Calculated properties

We ran r2SCAN+rVV10 on LiMgCl3 (R-3) and found that its net magnetic moment μ is 0.0 Bohr magnetons per atom. We ran r2SCAN on As in Ge(001) at +1% strain under Sb at Δμ = −0.05 eV and found that its surface free energy γ_s is 0.283 J m-2, its mean value of the surface stress is 0.268 N/m, its distance from a phase boundary is 0.78 eV and its E_seg is -0.702 eV. We ran PBE on Co1 Cu1 Ga3 (No. 156) and found that its ρ_calc is 7.56 g/cc, its decomposition energy (negative if stable) is -5 meV/atom, its atomization energy per atom is 3.50 eV atom⁻¹ and its N(E_F) is 0.29 per eV per atom. When B-type CoSi2/Si (doping 3 × 10²⁰ cm⁻³) is calculated with our DFT code (r2SCAN), the Φ_Bn is 0.544 eV, the E_F depth into the slab bands is 0.00 eV and the log₁₀(p-type contact resistivity ρ_c) is -8.94 Ω cm². When GeI2 (R-3m) is calculated with rev-vdW-DF2, the ρ_calc is 5.05 g/cc and the decomposition energy (negative if stable) is -135 meV/atom. When K3RhCl6 (P21/c) is calculated with HSE06, the computed electronic band gap is 3.6 eV. We ran RPBE on the (001) surface of TmZrSb (I4/mmm) and found that its H adsorption energy (RPBE) is -0.21 eV, its N adsorption energy (RPBE) is 0.23 eV and its ΔE_H* − ΔE_N* (RPBE) is -0.45 eV. We ran r2SCAN on α-PbO2-type MgF2 and found that its formation energy from the elements is -3.8 eV atom⁻¹. Experiment gives MgF2 (sellaite, P42/mnm) a formation enthalpy of -1124.2 kJ/mol (298.15 K). We ran r2SCAN+rVV10 on MgCl2 (P42/nmc) and found that its V/N is 26 Å^3/atom. When MgCl2 (P-3m1) is measured, the volume is 22.68 Å³/atom (diffraction). When a (100)-oriented cubic perovskite RbPaO3 surface is calculated with r2SCAN+rVV10, the surface energy is 1.2 J m-2. We ran r2SCAN+rVV10 on B1 Bi1 Ta3 (No. 63) (no spin) and found that its V/N is 18 Å^3/atom. When Cd3 In2 O6 (No. 12) is calculated with r2SCAN, the formation energy from the elements is -1.5 eV atom⁻¹. When Cl3 F1 Pd1 Tl2 (No. 38) is calculated with r2SCAN+rVV10, the formation energy from the elements is -1.2 eV atom⁻¹. We ran r2SCAN on Ca2 Cu1 (No. 139) and found that its V/N is 28 Å^3/atom. When a (10-10)-oriented Pt2 Sb1 Tl1 surface (No. 187) is calculated with r2SCAN+rVV10, the surface energy is 1.1 J m-2. When B1 Li1 O4 Si1 (No. 20) is calculated with r2SCAN, the formation energy from the elements is -2.8 eV atom⁻¹. When Cs1 H1 O4 W1 (No. 4) is calculated with r2SCAN, the formation energy from the elements is -2.0 eV atom⁻¹. When O4 Rh1 V1 (No. 62) is calculated with r2SCAN, the V/N is 12 Å^3/atom. When a (112)-oriented alpha-ThSi2 surface is calculated with r2SCAN+rVV10, the work function φ is 3.9 eV. When Cd ZIF with F at position 2 and F at 4 and 5 is calculated with our DFT code (PBE-D3), the refractive index is 1.259, the static relative permittivity is 1.96 and the mass density (ρ) is 1.16 g/cc. We ran PBE on TiN/2.1 nm HfO2/0.7 nm SiO2 (O-plane vacancies: 3, contact-plane vacancies: 4, 2nd plane: 4 C) and found that its work of separation (WoS) is 9.09 J m-2. We ran r2SCAN+rVV10 on Al1 As5 Ga4 (No. 36) and found that its net magnetic moment μ is 0.0 Bohr magnetons per atom. When Ga-doped GeSi (42% Si, [Ga] = 10^19.9 cm⁻³) grown at 900 °C is calculated with VASP (PBEsol with hybrid band edges), the log10 p (cm^-3) is 19.90, the log₁₀ solid solubility (cm⁻³) is 20.33 and the thermodynamic supersaturation is -0.231 eV. When Ru: the Ru(0001) surface with 1 C and 3 O added, structure d84ea3 is calculated with our DFT code (PBEsol), the E − E_initial is -0.54 eV. We ran r2SCAN on Ir1 P1 S1 (No. 14) and found that its V/N is 15 Å^3/atom. When SnS grown at 550 °C (anion share 1) with Na at a doping level of 10^20.2 cm⁻³ is calculated with VASP (PBEsol with hybrid band edges) (remark: in holes, at the solubility limit), the doping limit in cm⁻³ (log10) is 20.32. When a (001)-oriented F1 O1 Rh1 surface (No. 59) is calculated with r2SCAN+rVV10, the ionization potential (semilocal DFT) is 7.04 eV and the χ (semilocal DFT) is 6.49 eV. When LaHSe (P63/mmc) is calculated with r2SCAN+rVV10, the formation energy from the elements is -1.8 eV atom⁻¹. We ran r2SCAN on Al6 Gd1 Ho1 (No. 187) (remark: 4f moments left out) and found that its largest site-resolved magnetic moment is 7.15 Bohr magnetons, its net magnetization is 0.00 T, its magnitude of the spin polarisation P at the Fermi energy is 0.0 % and its energy by which FM order is favored over the best competing order is -16 meV per magnetic atom. When LaSiI (P-3m1) is calculated with vdW-DF3-opt2, the V/N is 30 Å^3/atom. When a (01-13)-oriented F6 I2 Na3 Nb1 surface (No. 147) is calculated with r2SCAN+rVV10 (remark: may be polar), the surface energy is 0.3 J m-2. When bcc Ta is calculated with our DFT code (PBE, five facets), the mean specific surface energy is 2.44 J m-2, the work-function variation is 404 meV and the mean value of the surface stress is 2.08 N/m.